compound	space group	case	theory	remark	highest Γ-point phonon frequency [cm⁻¹]	lab value
NiAs-type chromium antimonide	-	under 5 GPa pressure	MACE-MPA-0 (machine-learned potential)	without LO-TO splitting	229	-
CaLi2I4	P-42m, No. 111	-	GGA-PBE	without LO-TO splitting	289	-
Mo3TiSe8	P-6m2, No. 187	-	rVV10	without LO-TO splitting	323	-
WS2 (tungsten disulfide)	P63/mmc, No. 194	+3% uniaxial strain parallel to [11-20]	PBE+D3(BJ)	without LO-TO splitting	433	unstrained WS2 (P63/mmc): highest zone-centre phonon = 438.3 cm⁻¹ (powder, 300 K, infrared reflectance)
BC8 silicon	-	under 4.5 GPa pressure	EDIP (force field)	without LO-TO splitting	547	Si (diamond, Fd-3m) at ambient pressure: highest zone-centre phonon = 521 cm⁻¹ (Raman scattering)
layered perovskite cesium antimony bromide	-	+1% uniaxial strain parallel to [1-100]	GGA-PBE	without LO-TO splitting	197	unstrained Cs3Sb2Br9 (trigonal layered halide perovskite, P-3m1): highest zone-centre phonon = 210.9 cm⁻¹ (powder, Raman scattering)
AlGaInP3	Imm2, No. 44	(001)-plane biaxial strain: +2%, cell clamped out of plane	GGA-PBE	without LO-TO splitting	397	-
In3PAs2	Imm2	-	r2SCAN+D3(BJ)	without LO-TO splitting	316	-
MnHgS2	P3m1, No. 156	constrained to the HgZnS2 lattice	MACE-MPA-0 (machine-learned potential)	without LO-TO splitting	294	-
Na2InSn	F-43m	-	GGA-PBEsol	without LO-TO splitting	166	-
S3MoO12	R-3, No. 148	-	PET-OMAD-S (machine-learned potential)	without LO-TO splitting	949	-
AlIn5Ni3	P3m1, No. 156	-	MACE-MPA-0 (machine-learned potential)	without LO-TO splitting	199	-
ZrN (zirconium nitride)	P63/mmc, No. 194	(11-20)-plane biaxial strain: -1.5%, cell clamped out of plane	LDA	without LO-TO splitting	696	-
WN2 (tungsten dinitride)	P63/mmc, No. 194	+2.4% uniaxial strain parallel to [0001]	GGA-PBEsol	without LO-TO splitting	1055	-
W2MoTa	F-43m, No. 216	constrained to the TaNbW2 lattice	SevenNet-0 (machine-learned potential)	without LO-TO splitting	118	-
MgCdNF	P3m1	+3% biaxial strain in the (0001) plane	GGA-PBEsol	without LO-TO splitting	547	-
antifluorite Li2Te	Fm-3m	+1.5% uniaxial strain along [001]	rSCAN	without LO-TO splitting	299	-
BiSb (bismuth antimonide)	R3m, No. 160	(11-20)-plane biaxial strain: +4.5%, cell clamped out of plane	PET-OMat-S (machine-learned potential)	without LO-TO splitting	110	-
cubic SrTiO3	Pm-3m	+2% uniaxial strain along [001]	rigid-ion Morse (force field)	without LO-TO splitting	692	unstrained SrTiO3 (cubic perovskite, Pm-3m): highest zone-centre phonon = 544 cm⁻¹ (single crystal, 300 K, infrared ellipsometry)
GaInPtLi	F-43m, No. 216	-	PET-OMAD-S (machine-learned potential)	without LO-TO splitting	318	-
Ge3SiO8	Cmmm	+1% biaxial strain in the (100) plane	GGA-PBE	without LO-TO splitting	799	-
NiTiHf2Si8	Pm, No. 6	-	PET-OMat-S (machine-learned potential)	without LO-TO splitting	431	-
MgSiO3 (magnesium metasilicate)	R32, No. 155	-	MACE-MPA-0+D3(BJ) (machine-learned potential)	without LO-TO splitting	827	MgSiO3 (R-3): highest zone-centre phonon = 802 cm⁻¹ (powder, 293 K, Raman spectroscopy)
RuSnSr2O6	P4/mmm, No. 123	-	SevenNet-l3i5 (machine-learned potential)	without LO-TO splitting	737	-
AgAlCl4 (silver tetrachloroaluminate)	P-42c, No. 112	-	PET-OMat-S (machine-learned potential)	without LO-TO splitting	488	-
anatase hafnium oxide	-	-	GGA-PBE	without LO-TO splitting	631	HfO2 (P21/c): highest zone-centre phonon = 773 cm⁻¹ (Raman scattering)
YNaAsBr	R3m, No. 160	-	PET-OMAD-S (machine-learned potential)	without LO-TO splitting	207	-
ZrNbSi2O8	I-4m2, No. 119	-	SevenNet-0 (machine-learned potential)	without LO-TO splitting	926	-
CaInAs	P63/mmc	-	GGA-PBE	without LO-TO splitting	207	-
CrI3	-	sheet	r²SCAN	without LO-TO splitting	255	-
AlNi2Ge	Fm-3m, No. 225	-	GGA-PBE	without LO-TO splitting	279	-
LiAlS2	P3m1	-1.5% biaxial strain in the (0001) plane	GGA-PBEsol	without LO-TO splitting	571	-